Simulation summary

V6PtPd [P4/mmm], +0.5% biaxial strain in the (001) plane | DFT-PBE | lattice constant a: 4.179 Å | lattice constant c: 6.387 Å | density: 9.037 g/cm³ | mean distance to the nearest neighbour: 2.630 Å | shortest distance from Pd to its first shell of neighbours: 2.630 Å | longest distance from Pd to its first shell of neighbours: 3.194 Å
Li3SbNi2O6 [C2/m], ordered C2/m structure with 67% unlike-atom pairs | DFT-PBE | lattice constant a: 5.228 Å | lattice constant b: 9.056 Å | lattice constant c: 5.178 Å | density: 5.118 g/cm³ | mean distance to the nearest neighbour: 2.066 Å; vs experimental value: Li3SbNi2O6 (C2/m): a = 5.183, b = 8.968, c = 5.158 Å (powder, X-ray diffraction, on the paper's own axes)
hexagonal LaBr3 [P6_3/m] | DFT-r2SCAN | lattice constant a: 8.068 Å | lattice constant c: 4.507 Å | density: 4.949 g/cm³ | mean distance to the nearest neighbour: 3.101 Å; vs experimental value: a = 7.971, c = 4.522 Å, density 5.07 g/cm³
SiO2 [P41212], at 4 GPa | DFT-PBEsol | lattice constant a: 4.747 Å | lattice constant c: 6.440 Å | density: 2.750 g/cm³ | mean distance to the nearest neighbour: 1.619 Å | shortest distance from Si to another atom: 1.619 Å; vs experimental value: SiO2 (cristobalite (tetragonal), P41212) at ambient pressure: a = 4.979 Å; SiO2 (cristobalite, P41212) at ambient pressure: density 2.3 g/cm³ (listed as specific gravity)